First-principles data

formula, space group, case, theory, remark, result, expt.
Ag2InNi3, R-3m, on the lattice of Mg2Ni3In, DFT (PBEsol), -, phonon-limited resistivity at 300 K 23.9 μΩ cm, -
SiTi2Zn, P4/mmm, -, SevenNet-0 (machine-learned potential), -, lowest optical phonon at the zone centre (negative if imaginary) 124.4 cm⁻¹, -
Cd3Mg2S3Te2, R3m, +0.8% uniaxial strain along [11-20], HSE06 hybrid DFT, -, lattice constant a 4.297 Å; lattice constant c 52.87 Å; density 4.320 g/cm³; mean distance to the nearest neighbour 2.572 Å; shortest distance from S to its first shell of neighbours 2.447 Å; longest distance from S to its first shell of neighbours 2.603 Å, -
MgTiRhIn, F-43m, -, mTASK, -, electron effective mass 1.33 electron masses, -
Cu2S4SnZn, I-42m, -, PET-OMAD-S (machine-learned potential), -, elastic constant C44 40.14 GPa; Poisson's ratio (Hill average) 0.338; longitudinal speed of sound in a polycrystal 4.910 km/s; transverse speed of sound in a polycrystal 2.431 km/s; elastic Debye temperature 302.4 K, "Cu2S4SnZn (I-4): Debye temperature = 302 K (single crystal, calorimetric, heat capacity below 7 K)"
Na8O3Se, Pm-3m, -, DFT-LDA, doubtful, hole mass (harmonic mean over directions) 1.723 m_e, -
S4Sc2Sn, R-3m, -, HSE06+D3(BJ), -, formation energy -1.12 eV per atom, -
ScPd2Mg2, P-3m1, -, HSE06 hybrid DFT, -, density of states within about 0.2 eV of the Fermi level 0.459 states/eV per atom; shear modulus (Hill average) 24.34 GPa; Young's modulus (Hill average) 66.21 GPa; elastic constant C11 113.7 GPa; elastic constant C12 68.89 GPa; elastic constant C13 58.22 GPa, -
GaLa3O, Pm-3m, -, DFT (PBEsol), -, volume 24.1 Å³ per atom, -
4H-SZn, P6_3mc, at 2.5 GPa, HSE06 hybrid DFT, -, calculated band gap 3.48 eV, "SZn (4H, P63mc) at ambient pressure: band gap = 3.85 eV"
AlBO4Zn, I-4, +0.8% biaxial strain in the (001) plane, r2SCAN+D4, without LO-TO splitting, highest zone-center phonon 939 cm⁻¹, -
AuCs3I2, I4/mmm, -, r2SCAN+D3(BJ), -, lowest optical phonon at the zone centre (negative if imaginary) 14.07 cm⁻¹; mean electronic relative permittivity 2.936; long-wavelength refractive index (mean over directions) 1.714; birefringence (extraordinary less ordinary index) -0.003, -
GeN4SiZn2, I-42m, -, r2SCAN meta-GGA, -, lattice constant a 4.312 Å; lattice constant c 9.240 Å; density 5.558 g/cm³; mean distance to the nearest neighbour 1.840 Å; shortest distance from Si to its first shell of neighbours 1.762 Å; longest distance from Si to its first shell of neighbours 1.762 Å, -
Y4CuZn, P4/mmm, on the lattice of Y4AgZn, r2SCAN meta-GGA, -, calculated band gap 0.00 eV, -
SeTe2, P1, -1% biaxial strain in the (001) plane, HSE06+D3, -, longest distance from Se to its first shell of neighbours 2.596 Å; strain normal to the (001) plane -0.146 %, -
AlBr3Cs2F3Na, Fmm2, -, r2SCAN meta-GGA, doubtful: the cell and its end members may not have kept one structure, energy of mixing from Cs2NaAlF6 and Cs2NaAlBr6 in the Fm-3m structure 37.72 meV/atom, -
AgBaHfNaSe4, I-4, -, TM, -, calculated smallest direct gap 1.694 eV, -
Cd4S3SeTe2Zn2, C2, -4.5% biaxial strain in the (001) plane, DFT (PBEsol), -, lowest optical phonon at the zone centre (negative if imaginary) 27.94 cm⁻¹, -
Hg2CuTi-type CoSiTi2, -, on the lattice of Ti2CoGa, r2SCAN meta-GGA, -, mean distance to the nearest neighbour 2.638 Å; mean distance from the Si site to its 8 nearest neighbours 2.638 Å, -
MgP2Sr2, Cmc2_1, -, DFT-LDA, -, hole mass (harmonic mean over directions) 0.512 m_e, -
Al2Au2SSe3, P1, -, SevenNet-0 (machine-learned potential), -, transverse speed of sound in a polycrystal 1.750 km/s; elastic Debye temperature 208.7 K, -
Cl2F2KTi, P4/mmm, -, HSE06 hybrid DFT, -, largest spin moment on one atom 0.909 μB, -
AgMn2InTe4, I-42m, +1.5% biaxial strain in the (001) plane, r2SCAN+SOC, -, "largest spin moment on one atom 4.368 μB; largest orbital moment on one atom, in size 0.017 μB", -
Ba2BeN2, I4/mmm, -0.75% uniaxial strain along [100], r2SCAN meta-GGA, doubtful, static dielectric constant 34.1, -